Computed values

| compound | space group | system | measured | functional | remark | result |
|---|---|---|---|---|---|---|
| Cu2In2Sb | C2/m | (100) surface, 12.9 Å film | - | TASK | - | vacuum work function 3.99 eV |
| alpha-Ga2O3 | - | - | Ga2O3 (C2/m): volume = 10.44 Å³/atom (273 K, diffraction) | DFT-PBEsol | - | atomic volume 9.7 A^3/atom |
| AlCu2Sc4Zn | R-3m | Zn(Cu)[0], 32 atoms per supercell, pure elements as reference | - | PET-MAD-S 1.6 (machine-learned potential) | - | formation energy -0.30 eV |
| Cr3Fe | R-3m | (0001) facet, film 6.4 angstroms in thickness | - | MEAM (force field) | - | γ_surf 2.39 J m⁻² |
| Al3Ti2 | I4/mmm | (1 0 0) facet, film 7.0 angstroms in thickness | - | DFT-HSE06 | - | near-Fermi-level density of states (DOS, window half-width ≈ 0.2 eV) 0.472 states/eV per atom |
| Sb3Sr4 | I-43d | Sb(Sr)[0], periodic cell with 28 atoms | - | DFT-r2SCAN | - | average outward relaxation of the first-neighbor shell around the defect -0.063 Å; largest displacement of a host atom 0.386 Å |
| TiMo3Te8 | Pmm2 | neutral Mo vacancy (site 2 of 3), 24-atom cell, from the pure elements | - | DFT (LDA) | doubtful: it includes the strain energy of another functional's geometry | formation energy 3.09 eV |
| Cd3SeTe4Zn2 | R3m | - | - | DFT-PBEsol | without LO-TO splitting | maximum zone-center phonon frequency (no LO-TO splitting) 193 1/cm |
| CoH6K2O8P2 | C2/m | N(O) (2-fold site), 1 out of 16 | - | DFT-PBEsol | - | calculated E_gap (HOMO-LUMO) 0.046 eV |
| orthorhombic Cd2O4Sn | - | - | - | GLLB-SC | - | calculated width of the largest electronic gap close to EF 2.086 eV; calculated E_gap (HOMO-LUMO) 2.086 eV |
| S | P3_221 | - | S (Fddd): Debye temperature = 187.5 K (single crystal, from elastic constants, ultrasonic wave velocities); S (amorphous, glassy): Poisson's ratio = 0.379 (273 K) | r²SCAN+D3(BJ) | - | C44 8.74 GPa; VRH Poisson's ratio 0.280; isotropic aggregate VP 3.611 km/s; transverse elastic wave velocity in the polycrystal 1.997 km/s; θD^el 226.6 K |
| SbSc2Se | P-6m2 | (11-20) facet, film 3.9 angstroms in thickness | - | DFT-r2SCAN | - | mean NN distance 2.689 Å; z_max − z_min of the slab's atomic positions 2.986 Å; smallest interatomic separation 2.638 Å |